Calculated properties

ordered NbS1.5Se0.5, 2D sheet, +2.4% biaxial strain in its plane by PBE (remark: doubtful) => work function φ 6.04 eV
HfZrSnS6 (#156), +2.25% biaxial strain in the (0001) plane, other dimensions held by PET-OMat-S+D3(BJ) (machine-learned potential) => energy difference ΔE with respect to the unstrained lattice 11.47 meV per atom, direction-averaged in-plane stress σip (positive for tension) 3.490 GPa
calcite-type VBO3 (#167), spins ferromagnetic by r2SCAN => maximum spin magnetic moment on a single atom 1.912 μB
MnFe (#221) by PBEsol => net magnetic moment μ 1.56 μ_B/atom
Ni (#225) by PBE => θD from elastic constants 492.7 K; vs experiment: Debye temperature 375 K (fcc)
Li4SrSe2I2 (#123), +1% uniaxial strain along [110] by PBEsol => length of lattice vector a 4.703 Å, c 11.21 Å, theoretical density 3.532 g/cm³, average nearest-neighbor distance 2.681 Å, distance from selenium to the closest atom in its first coordination shell 2.476 Å, distance from Se to its farthest first-shell neighbor 2.476 Å
GaAl2Sb2As (Imm2), +1.5% biaxial strain in the (001) plane, other dimensions held by HSE06@PBE => computed band gap 1.07 eV
Sc2InGaO6 (R3), +1% biaxial strain in the (0001) plane by PBEsol => computed band gap 3.15 eV
ordered GaP0.5As0.5 (#31), +2% biaxial strain in the (001) plane, other dimensions held by PBEsol => conduction-band effective mass 0.05 mₑ
ScNbSi2 (#26) by r2SCAN+SOC (remark: doubtful: it includes the strain energy of another functional's geometry) => formation energy per atom -0.77 eV atom⁻¹
MgS (P63mc) by PBE => theoretical density 2.024 g/cm³, average nearest-neighbor distance 2.466 Å, length of lattice vector a 4.033 Å, c 32.82 Å, average distance from the Mg site to its 4 nearest neighbors 2.467 Å; vs experiment: MgS (cubic, Fm-3m): density 2.68 g/cm³ (theoretical density)
CrMn2PO7 (#8) by PBE+U => cell volume per atom 12.0 A^3/atom
InBAsSb (#25), -0.5% biaxial strain in the (001) plane by PBEsol => cell volume per atom 22.2 A^3/atom
thortveitite (Sc2Si2O7) by r2SCAN => computed band gap 4.94 eV
KHgSb (#194) by PBE+D3(BJ) (remark: doubtful: it relaxed to a cell whose proportions differ from the given one's by over 8%) => incompressibility 30 GPa
MgCdZn4O6 (#8), +5.4% shear strain between [001] and [010] by HSE06@PBE => computed minimum direct energy gap 2.470 eV
TaSnS2 (#194) by PET-MAD-S 1.6 (machine-learned potential) => formation energy per atom -0.97 eV atom⁻¹
ZnSiO3 (Ibam), started as Ibam by r2SCAN => cell volume per atom 13.9 A^3/atom; vs experiment: ZnSiO3 (C2/c): volume 11.05 Å³/atom (diffraction)
NbSi5C3Ge3 (#156) by RPBE => mean density of states in a window of roughly ±0.4 eV centred on EF 0.292 states/eV per atom
AgLiSe (P4/mmm) by PBEsol => formation energy per atom -0.39 eV atom⁻¹
B2 CoFe by r2SCAN+rVV10 => formation energy per atom -0.23 eV atom⁻¹
ScVNi2 (P4/mmm) by SevenNet-l3i5 (machine-learned potential) => formation energy per atom -0.30 eV atom⁻¹
GdPtHgCd (F-43m), +0.8% uniaxial strain along [111] by PBE => net magnetic moment μ 1.79 μ_B/atom
SrEuTi2O6 (#121) by AM05+U => net magnetic moment μ 0.70 μ_B/atom
In4GaP2Sb3 (R3m) by PET-OMat-S (machine-learned potential) => lowest Γ-point phonon frequency excluding acoustic modes (imaginary reported as negative) 25.15 cm⁻¹
wurtzite GaSb (#186) by PET-OMat-S (machine-learned potential) => VRH shear modulus G 27.40 GPa, VRH Young's modulus 67.94 GPa, C11 82.84 GPa, C12 28.68 GPa, C13 18.93 GPa, C33 92.96 GPa; vs experiment: GaSb (phase not stated): shear modulus 34.2 GPa (isotropic average); GaSb (sphalerite, F-43m): Young's modulus 76 GPa
PtPdGe2 (#11), -3% uniaxial strain along [010] by PBEsol => length of lattice vector a 5.816 Å, unit-cell parameter b 3.535 Å, c 6.196 Å, theoretical density 11.65 g/cm³, average nearest-neighbor distance 2.492 Å, distance from palladium to the closest atom in its first coordination shell 2.486 Å
TaNbWC3 (P3m1) by PET-OMAD-S (machine-learned potential) => cell volume per atom 10.7 A^3/atom
Rb2BaZnF6 (#123) by PBE => formation energy per atom -2.84 eV atom⁻¹
NbVSe5 (#8) by WC => mean density of states in a window of roughly ±0.2 eV centred on EF 0.433 states/eV per atom, spin polarization near the Fermi level 39.33 %, maximum spin magnetic moment on a single atom 1.008 μB
IrCuAl3 (P3m1) by LAK => mean density of states in a window of roughly ±0.2 eV centred on EF 0.192 states/eV per atom
Sr3Ti2SnO9 (#123) by PBE => formation energy per atom -2.82 eV atom⁻¹